DFT-HSE06 gives MgSc2Pd3 in P4/mmm (uniaxially strained by +1.2% along [110]) a calculated band-gap energy of 0.00 eV.
DFT-r2SCAN predicts that InAlPAs in P-4m2 (using the InAlPSb cell parameters) has a calculated band-gap energy of 0.79 eV.
DFT-HSE06 gives Pb3Sn2S3Se2 in R3m a calculated band-gap energy of 0.34 eV.
AM05 predicts that Cd2In3AlO8 in R-3m has a calculated band-gap energy of 1.26 eV.
DFT-HSE06 predicts that Ti2Nb3 in R-3m (using the Ti2W3 cell parameters) has a calculated band-gap energy of 0.00 eV.
DFT-HSE06 gives AlB3N3As in R3m a calculated band-gap energy of 0.00 eV.
OFR2 predicts that W2B in I4/mcm (+1.5% biaxial strain in the (110) plane) has a calculated band-gap energy of 0.00 eV. In the lab, unstrained W2B (I4/mcm) shows a band gap of 0 eV (a metal, no gap).
DFT-HSE06 predicts that Li2Sr2PAs in P-6m2 has a calculated band-gap energy of 1.97 eV.
DFT-HSE06 predicts that SrRu2As2 in I4/mmm has a calculated band-gap energy of 0.00 eV. In experiments on SrRu2As2 (I4/mmm), the band gap is 0 eV (a metal, no gap).
r²SCAN+rVV10 predicts that WCuNi2 in I-4m2 has a calculated band-gap energy of 0.00 eV.
DFT-HSE06 gives lanthanum ditelluride (LaTe2) in C2/m (+1.5% [100] uniaxial strain, lateral dimensions fixed) a calculated band-gap energy of 1.01 eV.
r²SCAN+rVV10 predicts that Ag2InGaSe2Te2 in C2 (under biaxial strain of +2% in the (001) plane) has a calculated band-gap energy of 0.56 eV.